| Crystal | Space group | System | Theory | Result | experiment |
|---|---|---|---|---|---|
| Sm3O4F | R-3m | temperature: 300 | r2SCAN | maximum directional lattice thermal conductivity at 300 K from the Boltzmann transport equation with r2SCAN 4.12 W/m-K; isotopically pure average lattice thermal conductivity at 300 K (r2SCAN, BTE) 3.70 W/m-K; τ_4ph⁻¹/τ_tot⁻¹ for heat-carrying modes (r2SCAN-BTE, T = 300 K) 14.1 %; phonon MFP at 50% of cumulative κL at 300 K from the Boltzmann transport equation with r2SCAN 10.3 nm; κL along a at 300 K (BTE, r2SCAN) 4.12 W/m-K; lattice contribution to the thermal conductivity along b at 300 K (Boltzmann transport, r2SCAN meta-GGA) 4.12 W/m-K | - |
| triclinic Cd2Se7O16 | P1, #1 | temperature: 300 | r2SCAN | maximum directional lattice thermal conductivity at 300 K from the Boltzmann transport equation with r2SCAN 0.79 W/m-K; isotopically pure average lattice thermal conductivity at 300 K (r2SCAN, BTE) 0.65 W/m-K; τ_4ph⁻¹/τ_tot⁻¹ for heat-carrying modes (r2SCAN-BTE, T = 300 K) 17.6 %; phonon MFP at 50% of cumulative κL at 300 K from the Boltzmann transport equation with r2SCAN 6.5 nm; κL along a at 300 K (BTE, r2SCAN) 0.60 W/m-K; lattice contribution to the thermal conductivity along b at 300 K (Boltzmann transport, r2SCAN meta-GGA) 0.78 W/m-K | - |
| ZnGaAlHfN4 | I-4 | temperature: 300 | r2SCAN | maximum directional lattice thermal conductivity at 300 K from the Boltzmann transport equation with r2SCAN 31.92 W/m-K; isotopically pure average lattice thermal conductivity at 300 K (r2SCAN, BTE) 32.01 W/m-K; τ_4ph⁻¹/τ_tot⁻¹ for heat-carrying modes (r2SCAN-BTE, T = 300 K) 2.3 %; phonon MFP at 50% of cumulative κL at 300 K from the Boltzmann transport equation with r2SCAN 191.8 nm; κL along a at 300 K (BTE, r2SCAN) 31.92 W/m-K; lattice contribution to the thermal conductivity along b at 300 K (Boltzmann transport, r2SCAN meta-GGA) 31.92 W/m-K | - |
| orthorhombic Cs2Cd3Te4 | Pnma, #62 | temperature: 300 | r2SCAN+rVV10 | maximum directional lattice thermal conductivity at 300 K from the Boltzmann transport equation with r2SCAN 0.42 W/m-K; isotopically pure average lattice thermal conductivity at 300 K (r2SCAN, BTE) 0.35 W/m-K; τ_4ph⁻¹/τ_tot⁻¹ for heat-carrying modes (r2SCAN-BTE, T = 300 K) 16.6 %; phonon MFP at 50% of cumulative κL at 300 K from the Boltzmann transport equation with r2SCAN 13.3 nm; κL along a at 300 K (BTE, r2SCAN) 0.26 W/m-K; lattice contribution to the thermal conductivity along b at 300 K (Boltzmann transport, r2SCAN meta-GGA) 0.42 W/m-K | - |
| orthorhombic KAl3GeSb2 | Pnnm, #58 | temperature: 300 | r2SCAN | maximum directional lattice thermal conductivity at 300 K from the Boltzmann transport equation with r2SCAN 8.53 W/m-K; isotopically pure average lattice thermal conductivity at 300 K (r2SCAN, BTE) 5.59 W/m-K; τ_4ph⁻¹/τ_tot⁻¹ for heat-carrying modes (r2SCAN-BTE, T = 300 K) 12.8 %; phonon MFP at 50% of cumulative κL at 300 K from the Boltzmann transport equation with r2SCAN 47.7 nm; κL along a at 300 K (BTE, r2SCAN) 5.12 W/m-K; lattice contribution to the thermal conductivity along b at 300 K (Boltzmann transport, r2SCAN meta-GGA) 2.61 W/m-K | - |
| orthorhombic MgZnB24C4 | Imm2, #44 | temperature: 300 | r2SCAN | maximum directional lattice thermal conductivity at 300 K from the Boltzmann transport equation with r2SCAN 22.96 W/m-K; isotopically pure average lattice thermal conductivity at 300 K (r2SCAN, BTE) 20.14 W/m-K; τ_4ph⁻¹/τ_tot⁻¹ for heat-carrying modes (r2SCAN-BTE, T = 300 K) 6.0 %; phonon MFP at 50% of cumulative κL at 300 K from the Boltzmann transport equation with r2SCAN 22.3 nm; κL along a at 300 K (BTE, r2SCAN) 18.26 W/m-K; lattice contribution to the thermal conductivity along b at 300 K (Boltzmann transport, r2SCAN meta-GGA) 8.74 W/m-K | - |
| monoclinic KCdInSe3 | Cc, #9 | temperature: 300 | r2SCAN+rVV10 | maximum directional lattice thermal conductivity at 300 K from the Boltzmann transport equation with r2SCAN 0.59 W/m-K; isotopically pure average lattice thermal conductivity at 300 K (r2SCAN, BTE) 0.48 W/m-K; τ_4ph⁻¹/τ_tot⁻¹ for heat-carrying modes (r2SCAN-BTE, T = 300 K) 18.4 %; phonon MFP at 50% of cumulative κL at 300 K from the Boltzmann transport equation with r2SCAN 18.8 nm; κL along a at 300 K (BTE, r2SCAN) 0.59 W/m-K; lattice contribution to the thermal conductivity along b at 300 K (Boltzmann transport, r2SCAN meta-GGA) 0.58 W/m-K | - |
| orthorhombic PmCu2BS4 | Ama2, #40 | - | r2SCAN | maximum directional lattice thermal conductivity at 300 K from the Boltzmann transport equation with r2SCAN 0.98 W/m-K | - |
| rhombohedral Li2Ca8O9 | R-3m, #166 | temperature: 300, grain: 20 | r2SCAN | maximum directional lattice thermal conductivity at 300 K from the Boltzmann transport equation with r2SCAN 14.07 W/m-K; isotopically pure average lattice thermal conductivity at 300 K (r2SCAN, BTE) 13.25 W/m-K; τ_4ph⁻¹/τ_tot⁻¹ for heat-carrying modes (r2SCAN-BTE, T = 300 K) 10.0 %; phonon MFP at 50% of cumulative κL at 300 K from the Boltzmann transport equation with r2SCAN 19.6 nm; κL along a at 300 K (BTE, r2SCAN) 14.07 W/m-K; lattice contribution to the thermal conductivity along b at 300 K (Boltzmann transport, r2SCAN meta-GGA) 14.07 W/m-K | - |
| tetragonal AcRhC2 | P41, #76 | temperature: 300 | r2SCAN | maximum directional lattice thermal conductivity at 300 K from the Boltzmann transport equation with r2SCAN 10.56 W/m-K; isotopically pure average lattice thermal conductivity at 300 K (r2SCAN, BTE) 9.96 W/m-K; τ_4ph⁻¹/τ_tot⁻¹ for heat-carrying modes (r2SCAN-BTE, T = 300 K) 4.0 %; phonon MFP at 50% of cumulative κL at 300 K from the Boltzmann transport equation with r2SCAN 56.9 nm; κL along a at 300 K (BTE, r2SCAN) 10.56 W/m-K; lattice contribution to the thermal conductivity along b at 300 K (Boltzmann transport, r2SCAN meta-GGA) 10.56 W/m-K | - |
| Lu3ScSi4O14 | P2 | temperature: 300 | r2SCAN | maximum directional lattice thermal conductivity at 300 K from the Boltzmann transport equation with r2SCAN 7.45 W/m-K; isotopically pure average lattice thermal conductivity at 300 K (r2SCAN, BTE) 6.48 W/m-K; τ_4ph⁻¹/τ_tot⁻¹ for heat-carrying modes (r2SCAN-BTE, T = 300 K) 9.2 %; phonon MFP at 50% of cumulative κL at 300 K from the Boltzmann transport equation with r2SCAN 80.6 nm; κL along a at 300 K (BTE, r2SCAN) 7.13 W/m-K; lattice contribution to the thermal conductivity along b at 300 K (Boltzmann transport, r2SCAN meta-GGA) 4.86 W/m-K | - |
| orthorhombic ordered Cd0.5Zn0.5As2 | F222, #22 | temperature: 300 | r2SCAN+rVV10 | maximum directional lattice thermal conductivity at 300 K from the Boltzmann transport equation with r2SCAN 4.79 W/m-K; isotopically pure average lattice thermal conductivity at 300 K (r2SCAN, BTE) 3.78 W/m-K; τ_4ph⁻¹/τ_tot⁻¹ for heat-carrying modes (r2SCAN-BTE, T = 300 K) 8.5 %; phonon MFP at 50% of cumulative κL at 300 K from the Boltzmann transport equation with r2SCAN 63.1 nm; κL along a at 300 K (BTE, r2SCAN) 3.06 W/m-K; lattice contribution to the thermal conductivity along b at 300 K (Boltzmann transport, r2SCAN meta-GGA) 3.42 W/m-K | - |
| monoclinic PdVB5P6O26 | P2, #3 | temperature: 300 | r2SCAN | maximum directional lattice thermal conductivity at 300 K from the Boltzmann transport equation with r2SCAN 16.12 W/m-K; isotopically pure average lattice thermal conductivity at 300 K (r2SCAN, BTE) 11.63 W/m-K; τ_4ph⁻¹/τ_tot⁻¹ for heat-carrying modes (r2SCAN-BTE, T = 300 K) 15.0 %; phonon MFP at 50% of cumulative κL at 300 K from the Boltzmann transport equation with r2SCAN 24.2 nm; κL along a at 300 K (BTE, r2SCAN) 16.01 W/m-K; lattice contribution to the thermal conductivity along b at 300 K (Boltzmann transport, r2SCAN meta-GGA) 4.01 W/m-K | - |
| triclinic WRe2Te4 | P-1, #2 | temperature: 300 | r2SCAN+rVV10 | maximum directional lattice thermal conductivity at 300 K from the Boltzmann transport equation with r2SCAN 6.77 W/m-K; isotopically pure average lattice thermal conductivity at 300 K (r2SCAN, BTE) 6.51 W/m-K; τ_4ph⁻¹/τ_tot⁻¹ for heat-carrying modes (r2SCAN-BTE, T = 300 K) 1.6 %; phonon MFP at 50% of cumulative κL at 300 K from the Boltzmann transport equation with r2SCAN 136.4 nm; κL along a at 300 K (BTE, r2SCAN) 6.50 W/m-K; lattice contribution to the thermal conductivity along b at 300 K (Boltzmann transport, r2SCAN meta-GGA) 6.51 W/m-K | - |
| wurtzite MgS | P63mc | temperature: 300 | r2SCAN | maximum directional lattice thermal conductivity at 300 K from the Boltzmann transport equation with r2SCAN 42.14 W/m-K; isotopically pure average lattice thermal conductivity at 300 K (r2SCAN, BTE) 43.03 W/m-K; τ_4ph⁻¹/τ_tot⁻¹ for heat-carrying modes (r2SCAN-BTE, T = 300 K) 13.8 %; phonon MFP at 50% of cumulative κL at 300 K from the Boltzmann transport equation with r2SCAN 69.2 nm; κL along a at 300 K (BTE, r2SCAN) 39.85 W/m-K; lattice contribution to the thermal conductivity along b at 300 K (Boltzmann transport, r2SCAN meta-GGA) 39.85 W/m-K | - |
| tetragonal AlTaO4 | I41md, #109 | temperature: 300 | r2SCAN | maximum directional lattice thermal conductivity at 300 K from the Boltzmann transport equation with r2SCAN 11.03 W/m-K; isotopically pure average lattice thermal conductivity at 300 K (r2SCAN, BTE) 10.90 W/m-K; τ_4ph⁻¹/τ_tot⁻¹ for heat-carrying modes (r2SCAN-BTE, T = 300 K) 4.3 %; phonon MFP at 50% of cumulative κL at 300 K from the Boltzmann transport equation with r2SCAN 40.1 nm; κL along a at 300 K (BTE, r2SCAN) 11.03 W/m-K; lattice contribution to the thermal conductivity along b at 300 K (Boltzmann transport, r2SCAN meta-GGA) 11.03 W/m-K | AlTaO4 (C2/m): thermal conductivity 3.9 W/(m K) (polycrystal, 94.5% dense, 298 K, laser flash with DSC heat capacity) |